- Sc4Bi3Se in Cmmm, #65: r²SCAN+rVV10 volume 25.1 Å³ per atom
- double perovskite tricalcium tungstate: r²SCAN+U volume 12.8 Å³ per atom; vs measured: volume 12.91 Å³/atom (diffraction)
- Th2PbC2 in C2/c: r2SCAN meta-GGA volume 22.5 Å³ per atom
- Y2CoC in Immm: r2SCAN meta-GGA volume 20.5 Å³ per atom
- AgCu3Se3 in R-3, #148: r2SCAN meta-GGA volume 19.1 Å³ per atom
- Gd4CoCd in F-43m: r2SCAN meta-GGA volume 26.3 Å³ per atom
- InBi (indium bismuthide) in Pm-3m, #221: r2SCAN meta-GGA volume 29.1 Å³ per atom; vs measured: InBi (P4/nmm): volume 29.88 Å³/atom (diffraction)
- Fe13Rh3 in P4/mmm, #123: r2SCAN meta-GGA volume 12.4 Å³ per atom
- TbNiGe in Pnma, #62: r2SCAN meta-GGA volume 17.7 Å³ per atom
- chalcopyrite CdGeAs2 in I-42d: r²SCAN+rVV10 volume 24.9 Å³ per atom
- Fe5Al4Si in P4/mmm, #123, spin-paired calculation: r2SCAN meta-GGA volume 11.2 Å³ per atom
- Sr2OTe in P4/nmm: HSE06 hybrid DFT volume 31.4 Å³ per atom
- half-Heusler LiCaP: r2SCAN meta-GGA volume 22.8 Å³ per atom
- Na2SrSiS4 in I-42m, #121: r2SCAN meta-GGA volume 23.4 Å³ per atom
- TlTb4Te3 in P2/c, #13: r²SCAN+rVV10 volume 29.5 Å³ per atom
- HfZr3N in Pmn21, #31: r2SCAN meta-GGA volume 19.2 Å³ per atom